Calculated properties

## Sr2TiVO6 (P4/mmm)
DFT (PBE) results
cell length a: 5.531 Å
c: 3.898 Å
D_calc: 5.152 g/cm3
mean nearest-neighbor separation: 2.104 Å
minimum first-shell coordination distance d_min of Sr: 2.761 Å
first-shell Sr bond distance (max.): 2.766 Å

## LiBi (P4/mmm)
MACE-MPA-0 (machine-learned potential) results
remark: without LO-TO splitting
highest-frequency Γ mode without LO–TO splitting: 236 cm^-1

## gallium sesquisulfide (R-3c), +2.4% biaxial strain in the (0001) plane
DFT (PBE) results
cell length a: 6.357 Å
c: 16.57 Å
D_calc: 4.049 g/cm3
mean nearest-neighbor separation: 2.451 Å
minimum first-shell coordination distance d_min of Ga: 2.451 Å
first-shell Ga bond distance (max.): 2.587 Å
experimental value: unstrained Ga2S3 (hexagonal): density 3.7 g/cm³

## tetragonal silver(I) iodide (P4/nmm)
r2SCAN0 results
theoretical smallest direct gap: 3.197 eV
experimental value: AgI (P63mc): band gap 2.8 eV

## In2GaAlO6 (P-6m2), +3.6% biaxial strain in the (0001) plane, other dimensions held
DFT (PBEsol) results
wavenumber of the lowest-lying optical phonon at the Brillouin zone centre (negative if imaginary): 84.30 cm^-1
average electronic part of the relative permittivity: 4.557
long-wavelength refractive index n∞ averaged over polarisation directions: 2.135

## ordered In0.5Al0.5N (Pna21)
r2SCAN meta-GGA results
volume per atom: 12.7 Å³/atom

## rubidium graphite (P6/mmm), +1.5% biaxial strain in the (0001) plane
DFT (PBE) results
density of electronic states g(E) within roughly 0.2 eV on either side of the Fermi level: 0.246 states/eV per atom
ΔE vs. the undeformed cell: 11.61 meV/atom
mean in-plane normal stress in the tension-positive convention: 8.717 GPa

## Ga2AlN3 (P3m1)
DFT (PBE) results
volume per atom: 11.4 Å³/atom